Compound, Space group, Case, Functional, Remark, Result, measured
Ga5AlAs4Sb2, P1, "Pb substituting for Ga (site 3 of 5), 1 in 10", WC, doubtful: it includes the strain energy of another functional's geometry, ΔE_sub 1.5 eV, -
δ-titanium(II) hydride, Fm-3m, "(110) face, 10.8 Å film", AM05, -, calculated E_gap 0.0 eV, "bulk TiH2 (Fm-3m): band gap 0 eV (metallic, no gap)"
Al2Ni, P-3m1, "neutral H interstitial, 27-atom cell", PBEsol, -, largest displacement magnitude among host-lattice atoms 0.054 angstrom, -
monoclinic ordered Ta1.5Nb1.5CN2, Pm, -, PET-OMat-S (machine-learned potential), -, bulk modulus K 283 GPa, -
hexagonal niobium monophosphide (NbP), P-6m2, "neutral oxygen interstitial, 36-atom cell", PBEsol, -, N(E) within ~0.4 eV of E_F 0.271 states/eV per atom, -
orthorhombic ordered WHf0.5Ti0.5O4, Pmmm, -, r²SCAN, doubtful: the cell and its end members may not have kept one structure, "E_mix (ref. WTiO4 and WHfO4, both Pmmm) 3.630 meV per atom", -
orthorhombic ordered Cd0.75Zn0.25Te0.25Se0.75, Amm2, -, PBEsol, -, formation energy -0.5 eV per atom, -
trigonal GeSi8C3, P3m1, "neutral germanium-on-silicon antisite (site 5 of 8), 36-atom cell, from the pure elements", PBE+D3, doubtful: it includes the strain energy of another functional's geometry, formation energy 0.5 eV, -
monoclinic MgZn5S3Te3, Pm, "neutral tellurium monovacancy (site 2 of 3), 24-atom cell", r²SCAN, -, average outward movement of the atoms coordinating the defect site -0.082 angstrom; largest displacement magnitude among host-lattice atoms 0.818 angstrom, -
Th2S3-type dititanium trioxide, Pnma, "(100) face, 3.9 Å film", LDA+U, -, E_vac − E_VBM 4.6 eV, -
trigonal magnesium silicon nitride (MgSiN2), P3m1, -, PBEsol, -, lattice parameter a 3.086 angstrom; cell length c 5.271 angstrom, -
monoclinic KO3Cl, -, "(010) face, 8.4 Å film", BLYP, doubtful: it includes the strain energy of another functional's geometry, surface energy γ 0.1 J/m², -
rhombohedral aluminum(III) oxide (Al2O3), R3m, "(11-20) face, 4.5 Å film", HSE06@PBE, -, electron affinity (EA) 3.1 eV, Al2O3 (phase not stated): electron affinity 1.92 eV
δ-molybdenum mononitride, P6_3mc, "neutral nitrogen monovacancy (site 2 of 2), 32-atom cell, Mo-rich", PET-OMat-S (machine-learned potential), -, formation energy 1.0 eV, -
rhombohedral TaMoS2Se2, R3m, "neutral selenium monovacancy (next to 3 Ta), 24-atom cell, from the pure elements", PBE+D3(BJ), -, formation energy 2.5 eV, -
monoclinic AlTaN2O, Cc, -, PBE, -, calculated maximum gap around the Fermi energy 3.075 eV; calculated HOMO-LUMO gap 3.075 eV, -
indium mononitride (InN), -, "(10-10) face, 6.1 Å film", HSEsol, -, E_vac − E_VBM 5.7 eV, -
W2C, Pbcn, "(001) surface, 7.8 Å film", PET-OMAD-S (machine-learned potential), -, surface energy γ 3.4 J/m², -
TaNb2C3, Immm, "(010) surface, 4.5 Å film", PBE, -, mean nearest-neighbour distance 2.145 angstrom; distance between the top and bottom atomic planes of the slab 2.272 angstrom; shortest interatomic distance 2.116 angstrom, -
monoclinic PdPt3Ge4, Pm, -, PBEsol, -, avg. distance from Pt to its 10 NNs 2.733 angstrom; avg. distance from Pd to its 10 NNs 2.730 angstrom, -
hexagonal TiMoTe4, P-6m2, "substitutional iodine impurity at the tellurium site (next to 3 Mo), 1 in 16", rev-vdW-DF2, -, lattice parameter a 3.635 angstrom; cell length c 13.82 angstrom; average distance from the impurity site to the 3 nearest atoms 2.768 angstrom; volume change per atom 0.218 %, -
MoP, P-6m2, "(11-20) surface, 11.3 Å film", PBE, -, surface energy γ 2.4 J/m², -
orthorhombic RuAsP, Pmn2_1, -, HSE06, -, calculated minimum direct band gap 1.539 eV, -
orthorhombic NbMo2, Fmmm, "(100) face, 8.0 Å film", PW91, doubtful: it includes the strain energy of another functional's geometry, surface energy γ 3.1 J/m², -
tetragonal Th4O4Se3S, I4mm, -, r²SCAN, -, formation energy -3.3 eV per atom, -
trigonal dicalcium nitride hydride (Ca2NH), P-3m1, "(10-10) face, 6.0 Å film", vdW-DF-C09, -, surface energy γ 0.7 J/m², -
beta-gallium sesquioxide, -, "(100) face, 17.9 Å film", PBE, -, electron affinity (EA) 4.7 eV, "electron affinity 4 eV (single crystal, (100) face, photoemission spectroscopy)"
tetragonal TiV4Si3, I4/mcm, "(101) face, 4.2 Å film", LDA, -, workfunction 4.5 eV, -
monoclinic Rb4PdPtC4, C2/m, "(010) face, 10.7 Å film", r²SCAN, -, E_vac − E_VBM 2.1 eV, -
rhombohedral TiHfCN, R3m, -, revTPSS, -, N(E) within ~0.4 eV of E_F 0.295 states/eV per atom, -
orthorhombic Fe7Co5Ni2, Cmmm, -, optB88-vdW, -, net magnetic moment μ 2.1 μB per atom, -
TiO2-II, Pbcn, "(100) surface, 9.1 Å film", LDA, -, surface energy γ 1.7 J/m², "TiO2 (rutile, P42/mnm): mean surface energy 2.2 J/m² (surface enthalpy)"